Simulation summary

r2SCAN+rVV10 predicts that VMnIrNi [Pmmm, no. 47] (+1% uniaxial strain along [100]) (remark: doubtful) has a D(E) averaged from about 0.2 eV below to about 0.2 eV above EF of 0.780 states/eV per atom, a Fermi-surface average of vF of 3.239 10⁵ m/s, a spin polarisation near the Fermi level of -35.35 %, a largest single-site spin moment (m_max) of 3.370 μB, an E(ε) − E(0) of 0.678 meV atom⁻¹ and a σ_uniaxial (tensile > 0) of 1.702 GPa.
When Cu2ZnI4 (I-42m) is measured, the band gap is 3.1 eV (film, optical absorption). hybrid DFT (HSE06) gives Cu₂ZnI₄ [I4̄2m, no. 121] (+2% uniaxial strain along [100], other dimensions held) a calculated smallest direct gap of 3.070 eV.